Calculated properties

TaHfC2 (R-3m, no. 166) by DFT-PBEsol => elastic-constant Debye temperature T_D 582.6 K
zinc-blende Si0.5Ge0.5, -2.4% (001) biaxial strain by DFT-PBEsol => mean atomic volume 20.8 Å3/atom
ordered W0.5Mo0.5 (P4/nmm, no. 129) by DFT-PBEsol => bulk resistivity at room temperature 6.3 micro-ohm cm
RuRh2Al3 (P-3m1, no. 164) by PET-OMAD-S (machine-learned potential) => mean atomic volume 13.1 Å3/atom
ordered ZnS0.5Te0.5 (P-4m2, no. 115), +1.5% (001) biaxial strain by PBEsol+D3(BJ)+U => E_strain 2.327 meV atom⁻¹, average in-plane stress (σ_xx + σ_yy)/2 (tensile > 0) 1.157 GPa
NaCl-type rubidium bromide, at 3 GPa by DFT-PBEsol => calculated smallest direct gap 4.586 eV [experiment: RbBr (Fm-3m) at ambient pressure: band gap 7.2 eV]
HfC2 (P6/mmm, no. 191) by DFT-PBEsol => formation energy 0.71 eV per atom
zinc-blende GaAs (F-43m) by DFT-PBEsol => mean atomic volume 23.0 Å3/atom [experiment: volume 22.59 Å³/atom (diffraction)]
cuprite (copper(I) oxide) by PBE+D3 => hole effective mass (harmonic mean over directions) 0.329 mₑ [experiment: hole mass 0.575 m_e (cuprite, time-resolved cyclotron resonance)]
Cr3W (Fm-3m, no. 225) by DFT (LDA) => density of electronic states g(E) within roughly 0.4 eV on either side of the Fermi level 0.731 states/eV per atom
rhombohedral potassium niobium oxide, +1% strain applied along the [0001] axis by DFT-PBEsol => lattice parameter along the a axis 5.645 angstrom, cell length c 7.015 angstrom, density 4.633 g/cm^3, average nearest-neighbor distance ⟨d_NN⟩ 2.072 angstrom, shortest bond length from Nb to its first coordination sphere 1.899 angstrom, distance from niobium to the furthest atom in its first coordination sphere 2.123 angstrom [experiment: unstrained KNbO3 (rhombic, Amm2): density 4.64 g/cm³]
NiSi2 (Fm-3m) by DFT-PBEsol => lowest optical-branch frequency at the BZ center (negative for an imaginary mode) 310.3 cm⁻¹, λ_e-ph 0.270, average distance an electron travels between collisions at 300 K 13.37 nm
ordered Cd0.5Zn0.5S0.5Se0.5 (P3m1, no. 156) by HSE06@PBE => calculated band gap 2.19 eV [experiment: Cd0.5Zn0.5S0.5Se0.5 (wurtzite, P63mc): band gap 2.43 eV (film, 300 K, optical transmission)]
aluminum (Al) (Fmmm, no. 69) by DFT-PBEsol => density 2.456 g/cm^3, average nearest-neighbor distance ⟨d_NN⟩ 2.676 angstrom, lattice parameter along the a axis 3.925 angstrom, cell parameter along the b axis 3.954 angstrom, cell length c 9.403 angstrom, mean distance d_avg of the 7 nearest atoms from the Al site 2.780 angstrom [experiment: Al (Fm-3m): density 2.699 g/cm³ (99.996% Al)]
NaTl-type LiZn (Fd-3m), +5.4% shear strain between [001] and [110] by DFT-r2SCAN => calculated band gap 0.00 eV
AuAg2Pd (P-6m2, no. 187) by PET-OMat-S (machine-learned potential) => lowest optical-branch frequency at the BZ center (negative for an imaginary mode) 36.34 cm⁻¹
half-Heusler YNiSb, +2.4% (001) biaxial strain by HSEsol => calculated band gap 0.30 eV
Pt2Si (I4/mmm), +1.5% biaxial strain in the (001) plane by DFT-r2SCAN (remark: without LO-TO splitting) => highest phonon wavenumber at q = 0 (without LO–TO splitting) 320 cm⁻¹
hcp Y (P63/mmc) by DFT-PBE (remark: without LO-TO splitting) => highest phonon wavenumber at q = 0 (without LO–TO splitting) 150 cm⁻¹
RbYS2 (R-3m, no. 166) by DFT (LDA) => G_VRH 31.51 GPa, polycrystalline Young's modulus (Hill) 78.66 GPa, elastic stiffness constant C11 97.67 GPa, elastic stiffness constant C12 27.31 GPa, elastic stiffness constant C13 31.51 GPa
AlBNP (P3m1, no. 156) by PBEsol on HSE06 bands+SOC => basal-plane hole mobility at 300 K 254.1 cm²/(V s), hole mobility μ_h along [001] at 300 K 46.95 cm²/(V s), 300 K mobility of holes in the loading direction 254.1 cm²/(V s), average hole mobility perpendicular to the stress at 300 K 150.5 cm²/(V s)
ZrTi2N3 (I4/mmm) by LDA (VWN) => density of electronic states g(E) within roughly 0.2 eV on either side of the Fermi level 0.373 states/eV per atom
fluorite-type barium fluoride by DFT-PBEsol => G_VRH 26.04 GPa, polycrystalline Young's modulus (Hill) 68.64 GPa, elastic stiffness constant C11 96.96 GPa, elastic stiffness constant C12 45.63 GPa, elastic stiffness constant C44 26.30 GPa, ν_H 0.318 [experiment: shear modulus 25.1 GPa (frankdicksonite, 298 K), Young's modulus 65 GPa (cubic, polycrystal, 293 K), C11 91.99 GPa (single crystal, 298 K), C12 40 GPa (single crystal, 300 K, adiabatic), C44 25.3 GPa (frankdicksonite, single crystal, 298 K), Poisson's ratio 0.31 (fluorite)]
B1 table salt, at 2 GPa by DFT-PBEsol => B_0 36 GPa [experiment: NaCl (Fm-3m) at ambient pressure: bulk modulus 24.9 GPa (295 K, Voigt-Reuss-Hill average of measured elastic constants)]
AgAl (P-3m1, no. 164) by DFT-PBEsol => lattice parameter along the a axis 2.920 angstrom, cell length c 8.844 angstrom, density 6.859 g/cm^3, average nearest-neighbor distance ⟨d_NN⟩ 2.727 angstrom
kotulskite (PdTe) (P63/mmc), +1.5% biaxial strain in the (0001) plane by DFT-PBEsol => density of electronic states g(E) within roughly 0.2 eV on either side of the Fermi level 0.508 states/eV per atom, ⟨v_F⟩ 6.011 10⁵ m/s, isotropically averaged Drude plasma energy 6.064 eV, unscreened plasma energy in the basal plane 5.599 eV, unscreened plasma frequency along c 6.900 eV, product of resistivity and electron mean free path, averaged over directions 9.436 10⁻¹⁶ Ω m²
calcium bromide (CaBr2) (Fm-3m, no. 225) by DFT-PBE => mean atomic volume 30.2 Å3/atom [experiment: CaBr2 (Pnnm): volume 32.74 Å³/atom (diffraction)]
Al3PAsSb (Imm2, no. 44) by PET-OMAD-S (machine-learned potential) (remark: without LO-TO splitting) => highest phonon wavenumber at q = 0 (without LO–TO splitting) 397 cm⁻¹
B2AsSb (P-4m2), +2.4% biaxial strain in the (001) plane by PET-MAD-S 1.6 (machine-learned potential) => lowest optical-branch frequency at the BZ center (negative for an imaginary mode) 158.7 cm⁻¹
Cd2HgSSe2 (I-4m2, no. 119) by DFT-PBEsol => lattice parameter along the a axis 4.264 angstrom, cell length c 18.02 angstrom, density 6.239 g/cm^3, average nearest-neighbor distance ⟨d_NN⟩ 2.591 angstrom
ordered Ge0.75Si0.25 (P-4m2, no. 115), +3% (001) biaxial strain by MACE-MPA-0 (machine-learned potential) => mean atomic volume 23.1 Å3/atom
D022 TiAl3 (I4/mmm), at 9 GPa by DFT-PBE => density of electronic states g(E) within roughly 0.2 eV on either side of the Fermi level 0.408 states/eV per atom, ⟨v_F⟩ 4.801 10⁵ m/s